Crystal, Symmetry, System, Method, Remark, Result, experimental value
orthorhombic Mn2Co3Sn intermetallic, Cmmm, -, PET-OMat-S (machine-learned potential), -, bulk modulus B 166 GPa, -
triclinic Sc2Si4O11, P-1, at a pressure of 3 GPa, rev-vdW-DF2, doubtful, hole eff. mass (directional harmonic avg.) 5.983 m_0, -
orthorhombic Mo3NbW2Ag2 intermetallic, Pmm2, at a pressure of 3 GPa, r2SCAN, -, average DOS within approximately ±0.2 eV of the Fermi level 0.901 states/eV per atom, -
hexagonal tungsten selenide WSe2, P-6m2, at a pressure of 1.5 GPa, rev-vdW-DF2, -, me* 0.47 m_0, -
trigonal copper gallium aluminum oxide Cu2GaAlO4, P-3m1, ε_biax = +0.8% in the (0001) plane, revTPSS, -, cell volume per atom 11 Å³ per atom, -
hexagonal rubidium cobalt oxide RbCoO2, P6_3/mmc, -, PBEsol, without LO-TO splitting, highest phonon wavenumber at q = 0 (without LO–TO splitting) 562 cm^-1, -
trigonal AsS, P-3m1, -, LDA, doubtful: it relaxed to a cell whose proportions differ from the given one's by over 8%, cell volume per atom 20 Å³ per atom, "AsS (P21/c): volume 24.99 Å³/atom (293 K, diffraction)"
tetragonal Mn3Fe7Co2Pd2 intermetallic, P4mm, -, PBEsol, "doubtful: the cells may be in different spin or electronic states, so their differences needn't come from the stated change", cell volume per atom 11 Å³ per atom, -
Ir2Rh4Al3Cd3, Pmmm, on the lattice of Ir2Rh4Al3Ga3, HSE03+SOC, -, average DOS within approximately ±0.4 eV of the Fermi level 0.243 states/eV per atom, -
double perovskite MoZnBa2O6, -, -, HSE06, -, cell volume per atom 13 Å³ per atom, -
tetragonal cadmium zinc telluride CdZn3Te4, I-42m, -, PET-OMAD-S+D3(BJ) (machine-learned potential), -, "c44 28.91 GPa; VRH Poisson's ratio 0.318; polycrystalline longitudinal elastic wave velocity vl 3.619 km s⁻¹; speed of sound (shear waves, polycrystal) 1.868 km s⁻¹; θD from the mean sound velocity 204.1 K", -
orthorhombic Ta4Al intermetallic, Fmmm, -, PBEsol, -, average DOS within approximately ±0.2 eV of the Fermi level 1.073 states/eV per atom, -